Calculated properties

Compound  Space group  System  Method  Remark  Result  lab value
NbZr9  P-6m2  at 10 GPa  PBEsol  -  volume 20 Å³ per atom  -
CdMnTe2  Cm  +1.5% biaxial strain in the (001) plane, other dimensions held  PBEsol  -  magnetic moment 0.0 μB per atom  -
S  P3121  -  HSE06  -  calculated band gap 2.7 eV  S (Fddd): band gap 2.6 eV (300 K)
A-type lanthanum(III) oxide  -  -3% biaxial strain in the (0001) plane, other dimensions held  PBE+D3(BJ)  -  hole mass (harmonic mean over directions) 1.253 m_e  -
MnCoPd2  Pmmm  -  revPBE  -  magnetic moment 1.6 μB per atom  -
WMoS4  P-6m2  -  r2SCAN+D3(BJ)  -  calculated smallest direct gap 1.582 eV  Mo0.5W0.5S2 (alloy, 2H, P63/mmc): smallest direct gap 1.94 eV (80 K, reflectance spectroscopy)
MgCdS2  R-3m  +1.5% biaxial strain in the (0001) plane  PBE  -  volume 20 Å³ per atom  -
Mg6CuS7  R-3m  -  MACE-MPA-0 (machine-learned potential)  without LO-TO splitting  highest zone-center phonon 393 cm⁻¹  -
WMoSSe3  P3m1  +2% uniaxial strain along [11-20]  PBE  -  calculated smallest direct gap 0.921 eV  -
MgO2Zn  P3m1  +3% biaxial strain in the (11-20) plane, other dimensions held  LDA  -  calculated smallest direct gap 1.709 eV  MgO2Zn (alloy, P63mc): band gap 4.5 eV (film)
IPZn2  P3m1  -  LDA  -  volume 24 Å³ per atom  -
rhombohedral BaTiO3  R3m  -  PBEsol  -  calculated band gap 2.6 eV  BaTiO3 (perovskite, P4mm): band gap 3.3 eV (approximate)
C15b Cu5Zr  -  -  PBEsol  -  volume 13 Å³ per atom  -
Mg4ZrSnO8  P2/m  +1.5% biaxial strain in the (001) plane  rev-vdW-DF2  -  electron effective mass 0.40 electron masses  -
InAlO3  R3c  on the lattice of InGaO3  r2SCAN  -  lowest optical phonon at the zone centre (negative if imaginary) 140.9 cm⁻¹  -
Co3Fe2Pt3  P4mm  +2.4% biaxial strain in the (001) plane, other dimensions held  PBEsol  -  magnetic moment 1.5 μB per atom  -
AgY2Ge2  P4/mbm  +2% biaxial strain in the (100) plane, other dimensions held  r2SCAN  doubtful: the average over energy may be far from the value at the Fermi level itself, and can even change the other way  density of states within about 0.2 eV of the Fermi level 0.466 states/eV per atom  -
C6Ge5Pb  P3m1  -  GFN1-xTB (tight binding)  -  lowest optical phonon at the zone centre (negative if imaginary) 51.55 cm⁻¹  -
Cd3Hg3Se8Zn2  Cmm2  +1.6% biaxial strain in the (001) plane  Stillinger-Weber (force field)  -  energy relative to the unstrained cell 3.421 meV/atom; mean in-plane stress, positive in tension 1.282 GPa  -
caustic soda (NaOH)  Pbcm  -  PBEsol+D3  -  shear modulus (Hill average) 24.73 GPa; Young's modulus (Hill average) 62.53 GPa; Poisson's ratio (Hill average) 0.264; longitudinal speed of sound in a polycrystal 5.612 km/s; transverse speed of sound in a polycrystal 3.176 km/s  -
Mg2Pt  Fm-3m  -  PBE  doubtful  mean Fermi velocity 9.732 10⁵ m/s  -
MoO9Re2  Cmmm  at 9 GPa  PBEsol  -  volume 14 Å³ per atom  -
Ag3Pt  P2/m  -  PBE  -  density of states within about 0.2 eV of the Fermi level 0.345 states/eV per atom; mean Fermi velocity 8.035 10⁵ m/s  -
α-Si3N4  P31c  -1.5% biaxial strain in the (11-20) plane  PBEsol  -  calculated band gap 4.4 eV  unstrained Si3N4 (P31c): optical gap 5.6 eV (powder, diffuse reflectance edge)